Computed values

Compound  Symmetry  Case  Theory  Remark  Result  experiment
ZrSi3O8  R3m, rhombohedral  under 2 GPa  WC  -  calculated band gap 4.9 eV  -
VCuCaF6  P-31c, trigonal  -  PBE+U  -  net moment 0.2 μB/atom  -
ZnHgS2  P3m1, trigonal  -  LDA  -  lowest optical phonon at the zone centre (negative if imaginary) 38.02 cm⁻¹  -
Sn2Ge5Si  P3m1  -0.8% biaxial strain in the (0001) plane  PBEsol  -  strain normal to the (0001) plane 0.296 %  -
MoW3O12  Cm, monoclinic  ε_[100] = -2.4%, uniaxial  r²SCAN  doubtful  hole mass (harmonic mean over directions) 1.609 m_e  -
SnHgEu4S6  P-3m1, trigonal  -  r²SCAN  -  density of states within about 0.4 eV of the Fermi level 0.841 states/eV per atom; spin polarisation near the Fermi level 74.85 %; largest spin moment on one atom 6.764 μB  -
SnHfGe2O8  I-4, tetragonal  ε_[001] = -1.6%, uniaxial  HSE06@PBE  -  calculated smallest direct gap 4.297 eV  -
Si3C2Ge  Cm, monoclinic  (001) biaxial strain, ε = -0.75%  PBEsol  -  density of states within about 0.4 eV of the Fermi level 0.181 states/eV per atom; energy relative to the unstrained cell 1.097 meV/atom; mean in-plane stress, positive in tension -1.423 GPa  -
NbYO4  P21, monoclinic  (001) biaxial strain, ε = -2%  PET-OMat-S (machine-learned potential)  -  volume 12 Å³/atom  unstrained NbYO4 (C2/c): volume = 12.22 Å³/atom (diffraction)
Sn7ZnO8  Cm  -  rev-vdW-DF2  -  volume 17 Å³/atom  -
PbZrBa2O6  Fm-3m, cubic  (111) biaxial strain, ε = +1.5%  WC  -  mean electron mass 0.37 m_e  -
V2WNbO8  Cmm2, orthorhombic  (100) biaxial strain, ε = +1.2%  PBEsol  -  longest distance from V to its first shell of neighbours 2.180 Å; strain normal to the (100) plane -0.568 %  -